First-principles data

- zirconium(IV) oxide (I41/amd), on the lattice of TiO2: DFT-PBE (remark: without LO-TO splitting) highest zone-center phonon 852 cm-1 [observed: unstrained ZrO2 (monoclinic, P21/c): highest zone-centre phonon = 757 cm⁻¹ (highest Raman-active mode, Raman spectroscopy)]
- Nb2W3C2N3 (Pm): DFT (LDA) volume 10.2 Å³/atom
- h-boron nitride, +1.2% uniaxial strain along [1-100]: rev-vdW-DF2 mean transverse strain -0.099 %
- NaBi (P4/mmm): r2SCAN+SOC volume 28.7 Å³/atom
- ThSi (Pm-3m): DFT-r2SCAN density 8.974 g/cm³, mean distance to the nearest neighbour 3.150 Å, lattice constant a 3.638 Å, shortest distance from Th to another atom 3.150 Å [observed: ThSi (orthorhombic, Pnma): density = 8.92 g/cm³ (theoretical (X-ray) density)]
- HfZr3Ti2N6 (Amm2), +1.5% biaxial strain in the (001) plane: DFT-r2SCAN lattice constant a 4.552 Å, lattice constant b 4.551 Å, lattice constant c 13.36 Å, density 7.583 g/cm³, mean distance to the nearest neighbour 2.171 Å, shortest distance from N to its first shell of neighbours 2.118 Å
- CdMnS2 (R3m): DFT (LDA) (remark: not the ground state) magnetic moment 1.25 μB/atom
- Ba2HfPbO6 (P4/mmm): DFT-PBEsol lattice constant a 4.211 Å, lattice constant c 8.402 Å, density 8.430 g/cm³, mean distance to the nearest neighbour 2.255 Å, shortest distance from Ba to its first shell of neighbours 2.956 Å, longest distance from Ba to its first shell of neighbours 2.992 Å
- YGaInN3 (P3m1): PBE+rVV10L volume 12.4 Å³/atom
- In3GaSe4, sheet, +2.4% uniaxial strain in its plane, at right angles to a shortest lattice vector: DFT-PBE (remark: doubtful) hole mass (harmonic mean over directions) 2.529 m_e
- Ge4WSiO8 (P2/m): PET-MAD-S 1.6 (machine-learned potential) (remark: without LO-TO splitting) highest zone-center phonon 759 cm-1
- NbTe2 (Pa-3): DFT-PBE density of states within about 0.4 eV of the Fermi level 1.273 states/eV per atom
- galena (lead monosulfide): DFT-r2SCAN density 7.450 g/cm³, mean distance to the nearest neighbour 2.988 Å, lattice constant a 5.975 Å, mean distance from the S site to its 6 nearest neighbours 2.988 Å [observed: density = 7.6 g/cm³ (galena), a = 5.93 Å (single crystal, 300 K)]
- KLaTi2O6 (P4/mmm), P4/mmm order with 67% unlike pairs: DFT (LDA) volume 11.5 Å³/atom
- Au2P3 (C2/m), +0.8% uniaxial strain along [010]: vdW-DF-cx volume 18.9 Å³/atom [observed: unstrained Au2P3 (C2/m): volume = 18.77 Å³/atom (diffraction)]
- Ge6Si5C (P3m1), at 5 GPa: DFT-PBE calculated band gap 0.00 eV
- carbon, sheet, -1.5% biaxial strain in its plane: PET-OMat-S (machine-learned potential) energy relative to the unstrained cell 15.50 meV/atom, mean in-plane stress, positive in tension -6.492 N/m
- Al5P2As3 (Cm): PET-OMat-S (machine-learned potential) volume 22.4 Å³/atom
- B2NP (R3m), +3% biaxial strain in the (0001) plane: DFT (LDA) energy relative to the unstrained cell 23.82 meV/atom, mean in-plane stress, positive in tension 14.73 GPa
- In2GaAlS6 (P-6m2): DFT-PBEsol hole mass (harmonic mean over directions) 0.790 m_e
- ZnCdTe2 (P-4m2): DFT-PBEsol volume 31.0 Å³/atom
- Ga3AlPAs3 (Pm): GFN1-xTB (tight binding) volume 23.0 Å³/atom
- Ni2Pd (P-6m2): EAM (force field) shear modulus (Hill average) 49.88 GPa, Young's modulus (Hill average) 133.5 GPa, elastic constant C11 223.1 GPa, elastic constant C12 121.4 GPa, elastic constant C13 80.58 GPa, elastic constant C33 227.8 GPa
- Mg4STe3 (P-4m2): PBEsol+D3(BJ) (remark: doubtful) hole mass (harmonic mean over directions) 0.446 m_e
- Mo3ReS5Se3 (P3m1), +1.6% biaxial strain in the (0001) plane, other dimensions held: PBE+D3(BJ) mean distance to the nearest neighbour 2.449 Å, shortest distance from Re to its first shell of neighbours 2.390 Å, longest distance from Re to its first shell of neighbours 2.390 Å
- calcium zirconium trioxide (Cm), -2.4% biaxial strain in the (010) plane, other dimensions held: DFT-PBE (remark: doubtful) hole mass (harmonic mean over directions) 2.824 m_e
- B2 ScAl, +1.2% biaxial strain in the (001) plane: revPBE density of states within about 0.2 eV of the Fermi level 0.406 states/eV per atom, mean Fermi velocity 4.527 10⁵ m/s
- InBN2 (P-4m2): PBE0 calculated smallest direct gap 2.574 eV
- Ga6P3As2Sb (Cm): GFN1-xTB (tight binding) volume 23.9 Å³/atom
- GeBiSb3Te7 (P3m1): DFT (LDA) volume 30.3 Å³/atom
- rutile-type iron difluoride, +1% uniaxial strain along [100]: r2SCAN0 magnetic moment 0.00 μB/atom [observed: FeF2 (amorphous): saturation moment per atom = 1.3 μB (film, approximate; saturated at high field, below 21 K, magnetization)]
- Ti3Ag (Pm-3m), -1% biaxial strain in the (001) plane: EAM (force field) energy relative to the unstrained cell 0.717 meV/atom, mean in-plane stress, positive in tension -0.824 GPa